According to r2SCAN+D3(BJ)-ATM, monoclinic Br1 C6 Cl2 N3 O6 (C2) (at 1.5 GPa) has a cell volume per atom of 15.1 Å³/atom.

According to rev-vdW-DF2, trigonal Hf1 Se10 Sn4 (P-3m1) (under biaxial strain of +1% in the (0001) plane) has a cell volume per atom of 26.3 Å³/atom.

Measurements on Ag1 C2 N3 (Pnma) find a volume of 14.53 Å³/atom (diffraction). At the PBEsol level, orthorhombic Ag1 C2 N3 (Pnma) shows a cell volume per atom of 15.2 Å³/atom.

According to SOGGA, orthorhombic Au1 Cd1 Y4 Zn2 (Pmm2) has a cell volume per atom of 22.6 Å³/atom.